Calculated properties

We ran DFT (PBEsol) on MnNi5P in P4/mmm and found that its formation energy is -0.3 eV/atom. When monoclinic ScInCu2O4 in C2/m is calculated with evGW0@r2SCAN, the calculated band gap is 2.6 eV. We ran DFT (PBEsol) on Rb4KH5 in R-3m (-3% biaxial strain in the (0001) plane) and found that its lowest optical phonon at the zone centre (negative if imaginary) is 34.61 cm⁻¹, its mean electronic relative permittivity is 2.990, its long-wavelength refractive index (mean over directions) is 1.729 and its birefringence (extraordinary less ordinary index) is 0.006. When SrCa2LaRu in P4/mmm is calculated with DFT-LDA, the formation energy is 0.0 eV/atom. When rhombohedral ordered CoPSe0.25S0.75 in R3 is calculated with evGW0@PBEsol, the calculated band gap is 1.8 eV. We ran r2SCAN meta-GGA on rhombohedral BiRb2CsF6 in R3 and found that its calculated band gap is 5.3 eV. We ran r2SCAN meta-GGA on orthorhombic WTiB in Cmcm (remark: doubtful) and found that its Drude plasma energy (mean over directions) is 4.673 eV. We ran r2SCAN meta-GGA on orthorhombic TiAg2Se3 in Imm2 and found that its formation energy is -0.6 eV/atom. We ran r2SCAN meta-GGA on monoclinic InZnCsBr4Cl2 in C2 (remark: doubtful) and found that its hole mass (harmonic mean over directions) is 3.258 m_e. We ran HSE06 hybrid DFT on Fe2Zn2OTe3 in C222 (remark: doubtful: it relaxed to a cell whose proportions differ from the given one's by over 8%) and found that its largest spin moment on one atom is 3.539 μB. We ran r2SCAN-L on trigonal Mg2GeO4 in P-3m1 and found that its electron effective mass is 0.41 m_e. When tetragonal CoTi4P in I422 is calculated with PET-OMat-S (machine-learned potential), the formation energy is -0.6 eV/atom. We ran HSE06 hybrid DFT on orthorhombic In2Ba in Imma (+1.5% biaxial strain parallel to (001), zero out-of-plane strain) and found that its lowest optical phonon at the zone centre (negative if imaginary) is 59.78 cm⁻¹. We ran DFT-LDA on Zn4STe3 in C2/m and found that its density of states within about 0.2 eV of the Fermi level is 0.355 states/eV per atom. When rhombohedral ThSrF6 in R-3 is calculated with r2SCAN meta-GGA (remark: doubtful), the hole mass (harmonic mean over directions) is 1.944 m_e. We ran DFT (PBEsol) on monoclinic Ga3BNAs3 in Cm and found that its formation energy is -0.1 eV/atom. When trigonal Ga2Cu2Ge in P-3m1 (lattice parameters set to Rh2Ga2Ge values) is calculated with r2SCAN meta-GGA, the mean distance to the nearest neighbour is 2.506 Å and the mean distance from the Cu site to its 11 nearest neighbours is 2.676 Å. When triclinic ordered In0.5Ga0.5SbO4 in P-1 is calculated with AM05, the hole mass (harmonic mean over directions) is 1.474 m_e. We ran r2SCAN+SOC on orthorhombic ordered Sr0.5Ca0.5Ir2Ge2 in Cmmm and found that its volume is 18 Å³/atom. We ran r2SCAN+SOC on hexagonal Zn2Zr in P-62m and found that its volume is 17 Å³/atom. Experimentally, Zn2Zr (Fd-3m) has a volume of 16.86 Å³/atom (diffraction). We ran MACE-MPA-0 (machine-learned potential) on tetragonal GaAu2Y3 in P4/mmm (uniaxially strained by +1.5% along [100]) and found that its volume is 24 Å³/atom. We ran r2SCAN meta-GGA on BN in F-43m (+1% uniaxial strain along [001]) and found that its static dielectric constant is 7. Experimentally, unstrained BN (cubic, F-43m) has a static permittivity of 7.1 (300 K, IR reflectivity). We ran N12 on cubic AlCuNiIr in F-43m (remark: without LO-TO splitting) and found that its highest zone-center phonon is 317 cm-1. When cubic perovskite MoBaO3 in Pm-3m (uniaxially strained by +1% along [001]) is calculated with LAK, the volume is 14 Å³/atom.